Au1 In1 Se2 (space group R3m), 2D sheet, 3-layer slab; LDA; electronic density of states near the Fermi level (within about 0.2 eV) 0.185 states/eV per atom
indium(II) telluride(100) surface (space group C2/m), 11.5 Å thick; HSEsol; calculated bandgap 0.00 eV; vs measured: bulk InTe (I4/mcm): band gap = 0.22 eV (polycrystal, optical absorption)
GST-124 (space group R3m), 2D sheet, 2-layer slab; rev-vdW-DF2; mean nearest-neighbour (NN) spacing 2.977 Å; distance between the outermost atomic planes 25.08 Å; mean interlayer distance 13.99 Å
HfZr5N6O3 (space group Cm); HSE06@PBE; calculated bandgap 2.96 eV
θ-tantalum(III) nitride(11-20) surface, 5.9 Å thick; PBE; mean nearest-neighbour (NN) spacing 2.116 Å; vertical distance between the film's topmost and bottommost nuclei 4.205 Å; shortest interatomic contact 2.058 Å
Fe1 Nb1 Zn2(110) surface (space group P4/mmm), 7.7 Å thick; BLYP; electronic density of states near the Fermi level (within about 0.2 eV) 0.661 states/eV per atom; DOS spin polarization near EF -23.25 %; highest spin moment of any atom 2.444 Bohr magnetons
hexagonal lanthanum oxysulphide(10-11) surface (space group P-3m1), 9.3 Å thick; PBE0@PBE; E_vac − E_CBM 0.86 eV
C1 Ge1 Si2(100) surface (space group Pmn21), 8.6 Å thick; PBE; ionisation energy 4.74 eV
disodium telluride(111) surface (space group Fm-3m), 4.1 Å thick; r²SCAN; E_vac − E_CBM 1.42 eV
Co6 Ir1 (space group R-3); LDA; magnetic moment per atom 1.17 μ_B/atom
Pd1 Pt3 Si4 (space group Pm), neutral palladium vacancy, periodic cell with 32 atoms; PBEsol; mean outward relaxation of the nearest neighbours around the defect -0.098 Å; max. displacement of host atoms 0.223 Å
Al2 As4 In3 P1 (space group P1); LDA; calculated bandgap 0.43 eV
Co1 Mn1 Ni6 (space group P4/mmm); LDA (VWN); magnetic moment per atom 1.04 μ_B/atom
Co2 Hg1 Ti1(110) surface (space group Fm-3m), 8.6 Å thick; PBE; mean nearest-neighbour (NN) spacing 2.444 Å; vertical distance between the film's topmost and bottommost nuclei 7.646 Å; shortest interatomic contact 2.379 Å
Ta2Se (space group P4/nmm), (100) surface, 8.4 Å film; LDA+SOC; work function φ 4.36 eV
O6 Pb2 Ru1 Ti1 (space group I4/m); HSEsol; highest spin moment of any atom 1.139 Bohr magnetons